DFT results

## GaAl2N3 (Immm)
GLLB-SC results
theoretical minimum direct band gap: 4.958 eV
measured: GaAl2N3 (alloy, P63mc): band gap = 4.87 eV (film, optical transmittance and reflectance)

## Ba2BiTaO6 (C2/m), -2% uniaxial strain along [001]
HSE06 hybrid DFT results
theoretical minimum direct band gap: 3.528 eV
measured: Ba2BiTaO6 (R-3): band gap = 3.2 eV (film, 40 nm, optical absorption)

## Rb2CsNbS4 (I-42m)
SG4 results
theoretical minimum direct band gap: 2.582 eV

## GaAl3N4 (R-3m)
DFT-LDA results
theoretical minimum direct band gap: 3.679 eV
measured: Al0.75Ga0.25N (alloy, wurtzite, P63mc): band gap = 5.25 eV (film, 300 K, deep-UV photoluminescence)

## Ga6AlAsSb6 (Imm2)
HSE06 hybrid DFT results
theoretical minimum direct band gap: 0.896 eV

## CdTiSeO6 (P312)
r²SCAN+rVV10 results
theoretical minimum direct band gap: 2.380 eV

## NaAlBiH (P63mc)
HSE06 hybrid DFT results
theoretical minimum direct band gap: 1.424 eV

## InSbS3 (C2/m)
DD-RSH-CAM results
theoretical minimum direct band gap: 2.014 eV